DFT-PBE predicts that D023 ZrAl3 (space group I4/mmm) has an elastic constant C33 of 203.5 GPa, an elastic constant C44 of 83.09 GPa, a Voigt-Reuss-Hill Poisson ratio ν_VRH of 0.179, a longitudinal sound speed in the polycrystalline material of 7.253 km/s, a transverse elastic wave velocity in the polycrystal of 4.536 km/s and a Θ_D (elastic) of 573.4 K. In the lab, ZrAl3 (I4/mmm) shows a C33 of 208.3 GPa (295 K), a C44 of 87.2 GPa (295 K), a Poisson's ratio of 0.19 (single crystal) and a Debye temperature of 577 K (single crystal, 295 K, from elastic constants, ultrasonic velocities).